First-principles data

[GGA-PBEsol] argutite (GeO2), (101)-oriented surface, 7.3 Å thick: calculated bandgap = 1.77 eV; vs lab value: bulk GeO2 (rutile, P42/mnm): band gap 4.68 eV (10 K, optical absorption)
[revPBE+D3(BJ)] LiNS3 (R-3c): calculated bandgap = 0.00 eV
[GGA-PBEsol] titanium tantalum silicide (TiTaSi4) (No. 12): calculated bandgap = 0.00 eV
[PBE0+D3(BJ)-ATM] K2La2Zr3SnO12 (No. 107): calculated bandgap = 5.48 eV
[PBE+D3(BJ)] ZrPtS2Se2 (No. 6), free-standing 2D crystal, thickness of 2 layers: calculated bandgap = 0.59 eV
[revPBE] zinc-blende CdTe (F-43m), (110) surface, 11.4 Å film: calculated bandgap = 1.59 eV; vs lab value: bulk CdTe (cubic, F-43m): band gap 1.45 eV
[PBE0@PBE] WSeS (No. 12), free-standing 2D crystal, number of layers: 1: calculated bandgap = 3.00 eV; vs lab value: WSeS (P3m1): optical gap 1.9 eV (film, 1 layer, 0 K, photoluminescence)
[HSE06@PBE] AlOCl (No. 59), free-standing 2D crystal, number of layers: 1: calculated bandgap = 7.51 eV
[HSE] YBiSbO4Br (No. 139): calculated bandgap = 1.86 eV
[LDA] VSn2S3Se3 (Cm): calculated bandgap = 0.00 eV
[GGA-PBE] SiGeN2O (100) (No. 4), 4.8 Å thick: calculated bandgap = 2.57 eV
[GGA-PBE] zirconium tantalum sulfide (ZrTaS4) (No. 10), free-standing 2D crystal, number of layers: 1: calculated bandgap = 0.00 eV
[GGA-PBE] calcium gallium aluminum arsenide (CaGaAl2As) (No. 156), (11-20)-oriented surface, 6.3 Å thick: calculated bandgap = 0.00 eV
[WC] ordered Ba0.5Sr0.5O, slab cut parallel to the (11-20) plane, ~8 Å thick ({110} of the parent cubic lattice), outermost Ba replaced by Pb: calculated bandgap = 2.67 eV
[HSE06@PBE] orthorhombic Sb2Se3 (Pnma), sheet, 2 layers: calculated bandgap = 1.25 eV; vs lab value: bulk Sb2Se3 (orthorhombic, Pnma): band gap 1.2 eV
[HSE06@PBE] 4H-ZnS (11-20), 9.6 Å thick: calculated bandgap = 3.59 eV; vs lab value: bulk ZnS (4H, P63mc): band gap 3.85 eV